DFT results

At the r2SCAN+rVV10 with independent particles and HSE06's gap level, phosphorus sesquisulfide (P$_{4}$S$_{3}$) (R3m) shows an electronic permittivity by independent particles of 5.85, a Abbe number of 14.8, a spread of the onset of absorption between polarisations of 0.05 eV, a limiting solar efficiency of a film 500 nm thick of 0.4 % and an absorption coefficient at 589 nm of 0.00 per μm.

At the HSE06 hybrid DFT level, Cs$_{5}$SiP$_{3}$ (Pnma) shows a calculated band gap of 1.50 eV.

According to r2SCAN meta-GGA, Zr$_{3}$P (I$\bar{4}$) has a spin polarisation of the current, negative for the minority spin of 0.0 %, a lowest plasma frequency of any direction of 1.24 eV, a highest plasma frequency of any direction of 1.75 eV, a resistivity times mean free path of 43.7 10⁻¹⁶ Ω m², a resistivity times mean free path, along the best axis of 29.1 10⁻¹⁶ Ω m² and a resistivity times mean free path, along the worst axis of 58.5 10⁻¹⁶ Ω m².

According to the Bethe-Salpeter equation (on r2SCAN's bands, from G0W0's gap), tin tetraborate (SnB$_{4}$O$_{7}$) (P2$_{1}$2$_{1}$2) (gap: G0W0) has a calculated photon energy of the first bright exciton (counted from G0W0's gap) of 5.79 eV.

According to r2SCAN meta-GGA, Ti$_{11}$Li$_{4}$B$_{6}$O$_{12}$ (P31m) has a density of 4.54 g/cm³, an energy above competing phases of 54 meV/atom, a cohesive energy of 6.23 eV/atom and a states at Fermi level of 0.11 per eV per atom.

According to DFT (PBEsol), BaIn2Ga2 (I4/mmm) (wavelength: 300, thickness: 10) has a chroma C* of 3, a share of sunlight that a flat surface absorbs of 35 %, a transmittance of daylight through a film 10 nm thick of 14 %, a width of the hyperbolic range of photon energy of 0.00 eV and a contrast of the reflectance between polarisations at 300 nm of 2 points.

According to r2SCAN+rVV10, potassium hexachlorotantalate(V) (KTaCl$_{6}$) (R$\bar{3}$) has a shear modulus of 5.5 GPa and a Young's modulus of 14.7 GPa.

According to PBEsol, fully quasi-harmonic, MoTh$_{2}$C$_{2}$ (I4/mmm) has a mean linear thermal expansion at 300 K in the full quasi-harmonic approximation by PBEsol of 4.1 10⁻⁶/K.

According to r2SCAN+rVV10, Na7S2Cl3 (P3m1) has a calculated band gap of 3.18 eV.

According to r2SCAN meta-GGA, α-silicon nitride (P31c) has a volume of 10.4 Å³ per atom. As measured, it has a volume of 10.49 Å³/atom (diffraction).

According to r2SCAN+rVV10, Tl$_{4}$RbTe$_{3}$ (P4/mmm) has a formation energy of -0.40 eV per atom.

At the DFT (PBEsol) level, ZnPt$_{4}$MgLi$_{2}$ (P4/mmm) shows a resistivity at 300 K of 4.1 μΩ cm.